Computed values

* 21R-SiC, biaxial ε_∥ = +1.6%, (0001) plane: Tersoff (force field) mean atomic volume 10.7 Å3/atom [experiment: unstrained SiC (P3m1): volume 10.34 Å³/atom (diffraction)]
* Sb10Te3 [R-3m, No. 166], biaxial ε_∥ = -3%, (0001) plane: PET-OMat-S (machine-learned potential) strain energy 10.65 meV atom⁻¹, mean in-plane stress (negative in compression) -1.709 GPa
* W3MoS4Se4 [Pmm2, No. 25], biaxial ε_∥ = -1%, (010) plane: PET-OMat-S+D3(BJ) (machine-learned potential) mean atomic volume 18.4 Å3/atom
* ZrSe2 [P-3m1]: DFT-LDA min. optical phonon freq. at Γ (imag. as negative) 116.7 cm-1